DFT results

With r2SCAN, we obtain for V2SiO5 [I41/amd, No. 141] a theoretical min. direct gap of 0.81 eV. Calculations on the (20-21) surface of YAg2Zn3 [P6/mmm] with r2SCAN yield an electron work function of 3.84 eV. With r2SCAN, we obtain for the (312) surface of Fe7Co4Ga [Cmmm] a surface formation energy of 2.48 J/m². Calculations on TcW12Sc7O48 [P1, No. 1] with r2SCAN (remark: the magnetic order is undecided) yield a maximum local magnetic moment of 1.15 μB, a net magnetization of 0.02 T and a min(E_non-FM) − EFM of 0.0 meV per magnetic atom. With r2SCAN, we obtain for Ga8Ir3Tb3(0 0 1) surface [Immm, No. 71] a surface formation energy of 1.20 J/m². With r2SCAN, we obtain for ordered Ga0.5Al0.5N [P3m1, No. 156] a r2SCAN high-frequency relative permittivity of 4.76. When Ga0.5Al0.5N (alloy, P63mc) is measured, the electronic permittivity is 4.4 (film, in the basal plane, infrared ellipsometry). Calculations on the (10-11) surface of Y4Te2Se [R-3m] with r2SCAN (remark: perhaps lowered by a distortion) yield a surface formation energy of 0.86 J/m². With r2SCAN, we obtain for AlZr5Sb3(11-20) surface [P63/mcm, No. 193] a surface formation energy of 1.43 J/m². With r2SCAN, we obtain for the (010) surface of Sr2Cu3Ge5 [Ibam] a surface formation energy of 0.78 J/m². Calculations on NiNb2Si2 [C2/m, No. 12] with r2SCAN yield a cell volume per atom of 14.2 Å3/atom. Calculations on the (010) surface of Mn2Pt5Zn [Pbam] with r2SCAN yield an electron work function of 4.67 eV. With HSE06, we obtain for Pr15LuI16O80 [C2] (remark: 4f levels left out) a theoretical bandgap energy of 3.16 eV.